## TlTeS (P1)
HSE results
theoretical band gap: 1.66 eV

## sodium aluminum hydride (Cmcm)
GAM results
theoretical smallest direct gap: 5.404 eV

## Pd (Fm-3m), +0.8% biaxial strain in the (110) plane
LAK results
cell volume per atom: 16.5 A^3/atom
experiment: unstrained Pd (Fm-3m): volume = 14.75 Å³/atom (diffraction)

## Mg₂SeI₂ (P3̄m1)
PET-OMAD-S+D3(BJ) (machine-learned potential) results
cell volume per atom: 25.9 A^3/atom

## Ru-Cu compound RuCu₈ (I4/mmm)
r²SCAN results
ρ: 9.563 g/cm3
⟨dNN⟩: 2.520 Å
cell length a: 7.644 Å
lattice parameter c: 3.622 Å
mean distance d_avg of the 12 nearest atoms from the Ru site: 2.572 Å

## barium cadmium fluoride Ba₂CdF₆ (P3̄m1), in the Ba₂MgF₆ lattice
r²SCAN results
remark: without LO-TO splitting
highest phonon wavenumber at q = 0 (without LO–TO splitting): 512 cm⁻¹

## Al3NP2 (Imm2)
MACE-MPA-0 (machine-learned potential) results
ΔEf: -0.79 eV atom⁻¹

## α-magnesium sulfate, at a pressure of 5 GPa
r²SCAN results
remark: without LO-TO splitting
highest phonon wavenumber at q = 0 (without LO–TO splitting): 1264 cm⁻¹
experiment: MgSO4 (Pnma) at ambient pressure: highest zone-centre phonon = 1256 cm⁻¹ (powder, Raman spectroscopy)